| crystal | space group | case | functional | calculated band-gap energy [eV] | experimental value |
|---|---|---|---|---|---|
| half-Heusler TiNiGe | F-43m | at 6 GPa | LDA | 0.72 | - |
| ordered Ga₀.₅Al₀.₅N | Pmc2₁, no. 26 | - | HSE06@PBE | 4.36 | - |
| rock-salt BaTe | Fm-3m | +2% biaxial strain in the (001) plane | GGA-PBEsol | 1.45 | - |
| AlSb | F-43m | - | r²SCAN | 1.50 | band gap = 1.58 eV (sphalerite, 300 K, indirect) |
| C15 YIr2 | Fd-3m | - | MS2 | 0.00 | band gap = 0 eV (a metal, no gap) |
| OsO2 | P42/mnm | +1% biaxial strain in the (001) plane | r²SCAN | 0.00 | - |
| elemental tantalum | Im-3m, no. 229 | -0.75% biaxial strain in the (001) plane | GGA-PBEsol | 0.00 | unstrained Ta (Im-3m): band gap = 0 eV (a metal, no gap) |
| rock-salt caesium fluoride | - | - | HSE06@PBE | 7.39 | band gap = 9.9 eV |
| CrB-type tantalum monoboride | - | - | PW91 | 0.00 | band gap = 0 eV (a metal, no gap) |
| 2H-silver cobaltite | - | - | r2SCAN0 | 3.81 | - |
| BN | F-43m | at 20 GPa | HSE06@PBE | 5.90 | BN (zincblende, F-43m) at ambient pressure: band gap = 6.4 eV (300 K) |
| rock-salt NaBr | Fm-3m | - | GGA-PBEsol | 4.05 | band gap = 7.1 eV |